Within hybrid DFT (HSE06), orthorhombic CaSiN2 (No. 29) is found to have a volume of 12.2 Å³ per atom. In the lab, CaSiN2 (Pbca) shows a volume of 12.11 Å³/atom (150 K, diffraction).

Within r2SCAN+rVV10, cubic KSiTe (No. 202) is found to have a volume of 33.4 Å³ per atom.

orthorhombic BiRhO3 (No. 63) was studied in hybrid DFT (HSE06), where its volume equals 12.1 Å³ per atom.

orthorhombic ordered Hf0.5Ti0.5O2 (No. 29) was studied in DFT (r2SCAN), where its volume equals 10.8 Å³ per atom.

triclinic Ti8Ge16O47Se (No. 1) was studied in hybrid DFT (HSE06), where its volume equals 13.0 Å³ per atom.

Bi4Nb10TcTeO36 (P1) was studied in DFT (r2SCAN), where its volume equals 13.0 Å³ per atom.

Within SCAN, NbMnSi (P-62m) is found to have a volume of 14.2 Å³ per atom. When NbMnSi (P-62m) is measured, the volume is 14.07 Å³/atom (diffraction).

rhombohedral Mg2Mn3O8 (No. 166) was studied in r2SCAN+U, where its volume equals 10.6 Å³ per atom.

Within r2SCAN+rVV10, 2H-CrS2 (No. 194) is found to have a volume of 16.9 Å³ per atom.

Within r2SCAN+U, tetragonal ZnV7O16 (No. 81) is found to have a volume of 13.6 Å³ per atom.

tetragonal SrZrAsN (No. 129) was studied in DFT (r2SCAN), where its volume equals 22.6 Å³ per atom.

monoclinic Co7Ge4 (No. 8) was studied in DFT (r2SCAN), where its volume equals 12.2 Å³ per atom.

Within r2SCAN+rVV10, tetragonal Mg3Se2S (No. 119) is found to have a volume of 24.8 Å³ per atom.

Within DFT (r2SCAN), cubic ordered Sn0.0625Ge0.5625Si0.375 (No. 216) is found to have a volume of 22.3 Å³ per atom.

Cd6Zn(SH)S6Cl (Cm) was studied in r2SCAN+rVV10, where its volume equals 23.9 Å³ per atom.

Within DFT (r2SCAN), CsNbTeO6 (P312) is found to have a volume of 18.3 Å³ per atom.